Calculations on a lead-for-indium substitution (Pb_In) in CuPt-ordered InGaAs2 (No. 160) (substituted fraction x = 1/7) with MACE-MPA-0 (machine-learned potential) yield a substitution energy of 1.01 eV. With r²SCAN, we obtain for a (001)-oriented orthorhombic Be1 In1 N1 surface (No. 64) (film thickness 5.0 Å) an ionization potential of 4.28 eV. With PET-MAD-S 1.6 (machine-learned potential), we obtain for wurtzite AlSb (P63mc) a formation energy of -0.26 eV/atom. In experiments on AlSb (F-43m), the formation enthalpy is -50.4 kJ/mol (298 K, tabulated standard enthalpy). With LDA, we obtain for a (100)-oriented film of Au3 In1 (with a thickness of about 7 Å) a calculated band gap of 0.00 eV. Calculations on a nitrogen-for-oxygen substitution (N_O) in tetragonal copper monoxide (CuO) (No. 131) (substituted fraction x = 1/16) with PBE yield a density of states within about 0.4 eV of the Fermi level of 0.553 states/eV per atom. Calculations on trigonal C4 Nb1 Si3 (No. 156) with MACE-MPA-0 (machine-learned potential) yield a bulk modulus of 171 GPa. Calculations on tetragonal As1 Br2 Ca2 P1 Sr2 (No. 139) with PBE yield a volume of 29.4 Å³/atom. Calculations on a neutral copper vacancy (V_Cu) in trigonal Cu2 Ga1 In1 O4 (No. 164) (32-atom simulation cell, with respect to the elemental phases) with PBEsol yield a formation energy of 1.18 eV. Calculations on tetragonal Cu2 La1 Si2 (No. 139) with PET-OMAD-S (machine-learned potential) yield a volume of 16.5 Å³/atom. Calculations on Mg2ZnO3 (Immm) with PBE yield a lattice constant a of 3.029 Å, a lattice constant b of 4.274 Å and a lattice constant c of 9.073 Å. With PBE, we obtain for Hf3CN2 (I4/mmm) (remark: without LO-TO splitting) a highest zone-center phonon of 568 cm-1. With PBE+D3, we obtain for an arsenic-for-tellurium substitution (As_Te) in cubic Hg4 S1 Te3 (No. 215) (substituted fraction x = 1/12) (remark: doubtful: it includes the strain energy of another functional's geometry) a substitution energy of 0.72 eV.